Calculated properties

Formula  Space group  System  Functional  Remark  Calculated band gap [eV]  observed
MoWS$_{2}$Se$_{2}$  #156  +1% biaxial strain in the (0001) plane  GFN1-xTB (tight binding)  -  0.28  MoWS2Se2 (alloy, P63/mmc): optical gap 1.74 eV (nanostructure, UV-Vis absorbance)
BaCaTi$_{2}$O$_{6}$ (barium calcium titanium oxide)  #99  -3% biaxial strain in the (001) plane  GW (G0W0@PBE)  -  3.45  -
Hf$_{2}$PtNiGe$_{2}$ (hafnium platinum nickel germanide)  #115  -  r2SCANh  -  0.75  -
4H-SiC  P63mc  -1.2% biaxial strain in the (0001) plane  HSE06@PBE  -  3.10  unstrained SiC (4H, P63mc): band gap 3.25 eV (300 K)
InTaSe4  P2/m  -  GGA-PBE  -  0.00  -
ZrCr$_{2}$Nb$_{2}$N$_{5}$ (zirconium chromium niobium nitride)  #44  -  r2SCAN meta-GGA  not the ground state  0.00  -
ordered Mg$_{0.5}$Zn$_{0.5}$Se  #8  +1.6% biaxial strain in the (100) plane, other dimensions held  HSE06@PBE  -  2.76  -
intermetallic Fe$_{3}$Co$_{5}$  #25  +1.6% biaxial strain in the (010) plane  r2SCAN meta-GGA  -  0.00  -
MgLu$_{2}$O$_{4}$ (magnesium lutetium oxide)  #139  -  GGA-PBE  -  3.26  -
In5PAs4  R3m  -  r2SCAN+D3(BJ)  -  0.27  -
ordered Sc$_{0.25}$Al$_{0.75}$N  #156  on the lattice of GaAl3N4  GW (G0W0@PBE)  -  4.40  -
Sr2BiTaO6  Pmm2  at 6 GPa  HSE06 hybrid DFT  -  2.58  -
Gd2AuSn4  P-4m2  +1.2% uniaxial strain along [100]  GGA-PBEsol  -  0.00  -
KTlCl$_{2}$ (potassium thallium chloride)  #164  on the lattice of KTlBr2  PBE0@PBE  -  5.41  -
Lu$_{2}$CdS$_{4}$ (lutetium cadmium sulfide)  #227  +1.6% biaxial strain in the (001) plane  WC  -  0.97  unstrained Lu2CdS4 (Fd-3m): band gap 2.5 eV (powder, 300 K, optical)
Pt5GaP  P4/mmm  -  GGA-PBE  -  0.00  -
In2Ge2O7  Fd-3m  -  HSE06@PBE  -  3.03  In2Ge2O7 (C2/m): band gap 4.43 eV
intermetallic Fe$_{3}$Ni$_{4}$  #12  -2% biaxial strain in the (100) plane  WC  -  0.00  -
SrCaRu2O6  Imm2  +0.75% uniaxial strain along [100]  GGA-PBEsol  -  0.00  -
MgLa$_{2}$BiO$_{6}$ (magnesium lanthanum bismuth oxide)  #148  at 12 GPa  revPBE+D3(BJ)  -  0.00  -
ruthenium tetraoxide (RuO$_{4}$)  #15  at 4 GPa  HSE06@PBE  -  3.43  -
TaNbO$_{5}$ (tantalum niobium oxide)  #10  -2.4% biaxial strain in the (001) plane  HSE06@PBE  -  4.78  -
LiO$_{4}$Br  -  nanosheet  HSE06 hybrid DFT  -  5.42  -
ZrTi$_{3}$NbN$_{5}$ (zirconium titanium niobium nitride)  #107  -  DFT-LDA  -  0.00  -
V2O5  I4/mmm  on the lattice of Ta2O5  PW91  -  0.00  unstrained V2O5 (Pmmn): band gap 2.34 eV
TiHfSi$_{8}$C$_{10}$  #8  -  GGA-PBE  -  1.03  -
intermetallic PdCd$_{7}$  #25  -  PW91  -  0.00  -
ZnTe  F-43m  +1.5% biaxial strain in the (001) plane, other dimensions held  HSE06 hybrid DFT  -  1.79  unstrained ZnTe (F-43m): band gap 2.3 eV (300 K)
HfZn$_{2}$SiO$_{6}$  #146  -  GW (G0W0@PBE)  -  5.37  -
Pb2BiNbO6  Pmm2  on the lattice of Ba2BiNbO6  GGA-PBE  -  1.27  -
Sc2AlN3  Immm  +2.25% shear strain between [001] and [100]  GGA-PBE  -  0.50  -
HfTa$_{2}$TiSi$_{4}$ (hafnium tantalum titanium silicide)  #25  -  rev-vdW-DF2  -  0.00  -